First-principles data

ordered Ga$_{0.25}$Al$_{0.75}$N [No. 115], +3% uniaxial strain along [001]
functional: PET-OMAD-S (machine-learned potential)
remark: without LO-TO splitting
highest-frequency Γ mode without LO–TO splitting: 804 cm⁻¹

zinc-blende beryllium selenide, at 4 GPa
functional: PBEsol
remark: without LO-TO splitting
highest-frequency Γ mode without LO–TO splitting: 544 cm⁻¹
measured: BeSe (F-43m): highest zone-centre phonon 501 cm⁻¹ (film, Raman scattering)